crystal & space group & method & remark & result & measured \\
\hline
YScAu2Ge2 & P3m1, no. 156 & HSE06 & - & shear modulus (Hill average) 56.69 GPa; Young's modulus (Hill average) 144.4 GPa; elastic constant C11 202.2 GPa; elastic constant C12 102.9 GPa; elastic constant C13 56.37 GPa; elastic constant C33 149.8 GPa & - \\
CuAg2Al3O6 & C2/m, no. 12 & r²SCAN & - & shear modulus (Hill average) 72.21 GPa; Young's modulus (Hill average) 191.0 GPa; highest zone-centre vibration of the computed cell 736.9 cm⁻¹; energy of mixing from CuAlO2 and AgAlO2 in the R-3m structure 13.63 meV/atom; Poisson's ratio (Hill average) 0.323; longitudinal speed of sound in a polycrystal 6.811 km/s & - \\
magnesium silicon nitride (MgSiN2) & P3m1, no. 156 & PET-OMAD-S (machine-learned potential) & - & shear modulus (Hill average) 83.04 GPa; Young's modulus (Hill average) 211.8 GPa; elastic constant C11 290.8 GPa; elastic constant C12 113.4 GPa; elastic constant C13 71.17 GPa; elastic constant C33 319.4 GPa & MgSiN2 (Pna21): shear modulus 113 GPa (powder), Young's modulus 281 GPa (powder) \\
Ta4As3P5 & P1, no. 1 & r²SCAN & - & shear modulus (Hill average) 115.5 GPa; Young's modulus (Hill average) 279.5 GPa; highest zone-centre vibration of the computed cell 389.3 cm⁻¹; energy of mixing from TaAs2 and TaP2 in the C2/m structure 15.70 meV/atom; Poisson's ratio (Hill average) 0.210; longitudinal speed of sound in a polycrystal 5.875 km/s & - \\
CdSnSSe & R-3m, no. 166 & PBEsol & - & shear modulus (Hill average) 25.19 GPa; Young's modulus (Hill average) 67.13 GPa; elastic constant C11 102.4 GPa; elastic constant C12 51.56 GPa; elastic constant C13 52.11 GPa; elastic constant C33 87.10 GPa & - \\
TlSiO3 & P-31m, no. 162 & SevenNet-0 (machine-learned potential) & - & shear modulus (Hill average) 22.81 GPa; Young's modulus (Hill average) 61.76 GPa; elastic constant C11 114.8 GPa; elastic constant C12 52.42 GPa; elastic constant C13 48.65 GPa; elastic constant C33 106.2 GPa & - \\
CdHgZn6Se8 & P3m1, no. 156 & PBEsol & - & shear modulus (Hill average) 23.14 GPa; Young's modulus (Hill average) 61.53 GPa; elastic constant C11 91.01 GPa; elastic constant C12 45.45 GPa; elastic constant C13 38.85 GPa & - \\
Hf3MnP4 & P3m1, no. 156 & SevenNet-l3i5 (machine-learned potential) & - & shear modulus (Hill average) 64.92 GPa; Young's modulus (Hill average) 171.4 GPa; elastic constant C11 227.1 GPa; elastic constant C12 125.5 GPa; elastic constant C13 127.4 GPa; elastic constant C33 217.3 GPa & - \\
Ba3ZnCdSb4 & Cm, no. 8 & PET-OMat-S (machine-learned potential) & - & shear modulus (Hill average) 17.03 GPa; Young's modulus (Hill average) 42.98 GPa; highest zone-centre vibration of the computed cell 167.2 cm⁻¹; energy of mixing from Ba3Zn2Sb4 and Ba3Cd2Sb4 in the C2/m structure 5.206 meV/atom; Poisson's ratio (Hill average) 0.262; longitudinal speed of sound in a polycrystal 3.061 km/s & - \\
In4Se3S2 & C2/m, no. 12 & MACE-MPA-0 (machine-learned potential) & - & shear modulus (Hill average) 19.28 GPa; Young's modulus (Hill average) 49.53 GPa; Poisson's ratio (Hill average) 0.284; longitudinal speed of sound in a polycrystal 3.463 km/s; transverse speed of sound in a polycrystal 1.902 km/s; elastic Debye temperature 212.2 K & - \\
YNiSi & P4/nmm & PET-OMat-S (machine-learned potential) & - & shear modulus (Hill average) 51.55 GPa; Young's modulus (Hill average) 131.5 GPa; elastic constant C11 170.5 GPa; elastic constant C12 43.09 GPa; elastic constant C13 76.80 GPa; elastic constant C33 145.3 GPa & - \\
In5Ga3Sb8 & R3m, no. 160 & PBEsol & - & shear modulus (Hill average) 22.44 GPa; Young's modulus (Hill average) 57.74 GPa; elastic constant C11 77.51 GPa; elastic constant C12 30.41 GPa; elastic constant C13 25.90 GPa; elastic constant C33 86.34 GPa & - \\
ScSbSe3 & P21/m, no. 11 & PET-OMat-S (machine-learned potential) & - & shear modulus (Hill average) 13.18 GPa; Young's modulus (Hill average) 33.25 GPa; highest zone-centre vibration of the computed cell 262.8 cm⁻¹; Poisson's ratio (Hill average) 0.262; longitudinal speed of sound in a polycrystal 2.942 km/s; transverse speed of sound in a polycrystal 1.671 km/s & - \\
Ca3Mg3N4 & C2, no. 5 & MACE-MPA-0+D3(BJ) (machine-learned potential) & doubtful: the cell is unstable against strain in DFT & shear modulus (Hill average) 19.63 GPa; Young's modulus (Hill average) 54.98 GPa; Poisson's ratio (Hill average) 0.400; longitudinal speed of sound in a polycrystal 6.461 km/s; transverse speed of sound in a polycrystal 2.634 km/s; elastic Debye temperature 363.0 K & - \\
MnPt7 & Fm-3m, no. 225 & PBEsol & not the ground state & shear modulus (Hill average) 87.74 GPa; Young's modulus (Hill average) 237.1 GPa; elastic constant C11 351.9 GPa; elastic constant C12 221.8 GPa; elastic constant C44 107.2 GPa; Poisson's ratio (Hill average) 0.351 & - \\
ScYPt2 & Amm2 & PET-MAD-S 1.6 (machine-learned potential) & - & shear modulus (Hill average) 33.08 GPa; Young's modulus (Hill average) 90.28 GPa; Poisson's ratio (Hill average) 0.364; longitudinal speed of sound in a polycrystal 3.809 km/s; transverse speed of sound in a polycrystal 1.760 km/s; elastic Debye temperature 216.1 K & - \\
Pb4MgSe5 & R-3m, no. 166 & PBEsol & - & shear modulus (Hill average) 28.44 GPa; Young's modulus (Hill average) 72.91 GPa; elastic constant C11 88.00 GPa; elastic constant C12 34.52 GPa; elastic constant C13 43.25 GPa & - \\
Rb3Ag3Sb2 & R-3m, no. 166 & PET-MAD-S 1.6 (machine-learned potential) & - & shear modulus (Hill average) 6.97 GPa; Young's modulus (Hill average) 18.57 GPa; elastic constant C11 28.57 GPa; elastic constant C12 12.41 GPa; elastic constant C13 12.51 GPa; elastic constant C33 34.84 GPa & - \\
gallium tantalate (GaTaO4) & Cmmm, no. 65 & PET-MAD-S 1.6 (machine-learned potential) & - & shear modulus (Hill average) 111.4 GPa; Young's modulus (Hill average) 284.9 GPa; Poisson's ratio (Hill average) 0.279; longitudinal speed of sound in a polycrystal 6.720 km/s; transverse speed of sound in a polycrystal 3.724 km/s; elastic Debye temperature 558.1 K & - \\
Zr2N2O & I4/mmm, no. 139 & PBEsol & - & shear modulus (Hill average) 38.84 GPa; Young's modulus (Hill average) 107.6 GPa; elastic constant C11 189.8 GPa; elastic constant C12 131.4 GPa; elastic constant C13 127.6 GPa & - \\
Ba10LaEu & I4/mmm, no. 139 & MACE-MPA-0 (machine-learned potential) & - & shear modulus (Hill average) 5.24 GPa; Young's modulus (Hill average) 13.85 GPa; elastic constant C11 22.50 GPa; elastic constant C12 4.30 GPa; elastic constant C13 12.02 GPa; elastic constant C33 15.17 GPa & - \\
Ba2CdO3 & Immm, no. 71 & MACE-MPA-0 (machine-learned potential) & - & shear modulus (Hill average) 32.40 GPa; Young's modulus (Hill average) 84.43 GPa; Poisson's ratio (Hill average) 0.303; longitudinal speed of sound in a polycrystal 4.332 km/s; transverse speed of sound in a polycrystal 2.302 km/s; elastic Debye temperature 283.6 K & - \\
ZrInZn2 & P4/mmm & PET-OMAD-S (machine-learned potential) & - & shear modulus (Hill average) 54.33 GPa; Young's modulus (Hill average) 137.2 GPa; elastic constant C11 145.8 GPa; elastic constant C12 73.10 GPa; elastic constant C13 69.88 GPa; elastic constant C33 148.6 GPa & - \\
CsLiZnTe2 & I-4m2, no. 119 & PET-OMat-S (machine-learned potential) & - & shear modulus (Hill average) 11.20 GPa; Young's modulus (Hill average) 27.76 GPa; elastic constant C11 42.84 GPa; elastic constant C12 5.73 GPa; elastic constant C13 9.88 GPa; elastic constant C33 25.61 GPa & - \\